| Formula | Space group | Case | lab value | Method | Remark | Result |
|---|---|---|---|---|---|---|
| monoclinic Ga$_{2}$S$_{3}$ | Cc, No. 9 | - | Ga2S3 (γ, F-43m): zone-centre TO phonon = 9.45 THz (298 K, infrared reflectivity) | HSEsol | the highest polar mode's | TO phonon at Γ 415 cm⁻¹ |
| RbBa2P5O15 | Pc | - | volume = 14.94 Å³/atom (173 K, diffraction) | RPBE | - | volume 16.9 Å³ per atom |
| CuMnO2 | C2/m | - | ordered moment = 3.03 μB (for Mn, roughly, at 4 K, by neutron diffraction, on a powder) | DFT (PBEsol) | - | spin moment of Mn 3.04 μB |
| Ce6Si4S17 | P-1 | - | - | revPBE+D3 | - | lattice constant a 8.810 Å; lattice constant b 9.855 Å; lattice constant c 14.077 Å; cell angle α 82.01 degrees; cell angle β 87.13 degrees; cell angle γ 89.79 degrees |
| B2 RuAl | Pm-3m, No. 221 | - | - | RPBE | - | elastic constant C33 303 GPa; elastic constant C44 120 GPa; elastic constant C66 120 GPa |
| Mo3Sb7 | Im-3m | - | Debye temperature = 283 K (polycrystal, calorimetric, relaxation calorimetry) | RPBE | - | longitudinal speed of sound 4.55 km/s; transverse speed of sound 2.50 km/s; Debye temperature 291 K |
| hexagonal close-packed Tb | - | - | ordered moment = 9.5 μB (hcp, for Tb, neutron diffraction) | revPBE | 4f moments left out | spin moment of Tb 0.00 μB |
| Ti$_{3}$SiC$_{2}$ MAX phase | - | - | a = 3.065, c = 17.635 Å (diffraction) | r2SCANh | - | lattice constant a 3.057 Å; lattice constant c 17.637 Å |
| NbSe$_{3}$ | P2$_{1}$/m, No. 11 | - | Young's modulus = 250 GPa (298 K, along chain axis, vibrating reed) | r2SCANh | perhaps far from converged in the k-mesh | isotropic shear modulus 21.0 GPa; isotropic Young's modulus 51.5 GPa; isotropic Poisson's ratio 0.227; elastic constant C11 31.8 GPa; elastic constant C12 9.9 GPa; elastic constant C13 16.0 GPa |
| ilmenite-type MgTiO$_{3}$ | - | structure relaxed at the r²SCAN level | bulk modulus = 161 GPa (single crystal, high-pressure single-crystal X-ray diffraction) | AFQMC, under hydrostatic pressure | in a supercell of 10 atoms, carried to the infinite crystal by the RPA | bulk modulus 180 GPa |
| orthorhombic PtSi | - | - | a = 5.93 Å (oP8, on the paper's own axes) | revPBE | - | lattice constant a 5.675 Å; lattice constant b 3.646 Å; lattice constant c 6.012 Å |
| Ba$_{3}$MgTa$_{2}$O$_{9}$ | P-3m1, No. 164 | - | a = 5.782, c = 7.067 Å (trigonal) | DFT (PBE) | - | lattice constant a 5.824 Å; lattice constant c 7.155 Å |
| FeGa3 | P42/mnm | - | volume = 16.07 Å³/atom (diffraction) | r2SCANh | - | volume 15.3 Å³ per atom |
| CrF$_{3}$ | R-3c, No. 167 | - | a = 4.98, c = 13.22 Å (trigonal) | r2SCANh | - | lattice constant a 4.945 Å; lattice constant c 13.235 Å |
| Ti$_{2}$SnC MAX phase | - | - | - | HSE06+D3 | - | elastic constant C33 328 GPa; elastic constant C44 127 GPa; elastic constant C66 112 GPa |
| half-Heusler HfPtSn | - | - | volume = 20.94 Å³/atom (diffraction) | hybrid DFT (HSE06) | - | volume 21.1 Å³ per atom |